{"formula": "Si2C3", "sg": "#12", "case": "+1% uniaxial deformation along [100]", "xc": "r²SCAN", "V/N [A^3/atom]": 10.0}
{"formula": "C3H12AlN", "sg": "#160", "xc": "PET-OMat-S+D3(BJ) (machine-learned potential)", "remark": "doubtful: it relaxed to a cell whose proportions differ from the given one's by over 8%", "V/N [A^3/atom]": 9.4}
{"formula": "Au3Ag", "sg": "#139", "xc": "r²SCAN", "V/N [A^3/atom]": 17.5}
{"formula": "MgHgTe2", "sg": "#31", "xc": "HSE", "V/N [A^3/atom]": 34.5}
{"formula": "scandium monotelluride (ScTe)", "sg": "#194", "case": "(0001)-plane biaxial strain: +2%", "xc": "GGA-PBEsol", "V/N [A^3/atom]": 24.8, "lab value": "unstrained ScTe (P63/mmc): volume 24.71 Å³/atom (293 K, diffraction)"}
{"formula": "Nb3Mo3SnGe", "sg": "R3", "xc": "HSE", "V/N [A^3/atom]": 16.5}
{"formula": "URh2Ge2", "sg": "#129", "xc": "GGA-PBEsol", "remark": "not the ground state", "V/N [A^3/atom]": 17.1}
{"formula": "Ru4CoAu4", "sg": "#139", "xc": "HSE", "remark": "doubtful", "V/N [A^3/atom]": 15.5}
{"formula": "BePb3S3Se", "sg": "#47", "xc": "GGA-PBEsol", "V/N [A^3/atom]": 23.3}
{"formula": "ZrBi2", "sg": "#62", "xc": "r²SCAN", "V/N [A^3/atom]": 27.0}
{"formula": "VMoWReSe8", "sg": "#25", "xc": "vdW-DF", "V/N [A^3/atom]": 22.9}
{"formula": "Na2NbBr4I2", "sg": "#139", "xc": "GGA-PBEsol", "V/N [A^3/atom]": 31.7}
{"formula": "Nb2GeO6", "sg": "#15", "xc": "GGA-PBEsol", "V/N [A^3/atom]": 12.5}
{"formula": "SrPdTe", "sg": "#109", "xc": "MS2", "V/N [A^3/atom]": 26.7}
{"formula": "CaAsP2", "sg": "#2", "xc": "r²SCAN", "V/N [A^3/atom]": 21.6}
{"formula": "Sc2RuAu", "sg": "Fm-3m", "xc": "GGA-PBEsol", "V/N [A^3/atom]": 17.3}
{"formula": "pyrite-type PbO2", "sg": "Pa-3", "case": "-0.5% biaxial strain in the (001) plane", "xc": "GGA-PBEsol", "V/N [A^3/atom]": 12.9, "lab value": "unstrained PbO2 (P42/mnm): volume 13.88 Å³/atom (diffraction)"}
{"formula": "Cs2Na3Br5", "sg": "#12", "xc": "GGA-PBEsol", "V/N [A^3/atom]": 34.1}
{"formula": "cesium hexafluorostannate (Cs2SnF6)", "sg": "#225", "xc": "SevenNet-l3i5 (machine-learned potential)", "V/N [A^3/atom]": 22.7}
{"formula": "BaPd2Ga", "sg": "#166", "case": "(0001)-plane biaxial strain: -0.5%", "xc": "r²SCAN", "V/N [A^3/atom]": 23.5}
{"formula": "Zr6VSb2", "sg": "P-62m", "xc": "PET-OMat-S (machine-learned potential)", "V/N [A^3/atom]": 22.0}
{"formula": "AuInSn", "sg": "#160", "xc": "r²SCAN", "V/N [A^3/atom]": 24.4}
{"formula": "thallium bismuth sulfide (TlBiS2)", "sg": "#160", "xc": "r²SCAN", "V/N [A^3/atom]": 27.6, "lab value": "TlBiS2 (R-3m): volume 26.59 Å³/atom (295 K, diffraction)"}
{"formula": "Zr2HfCu3", "sg": "P4/mmm", "xc": "GGA-PBEsol", "V/N [A^3/atom]": 16.6}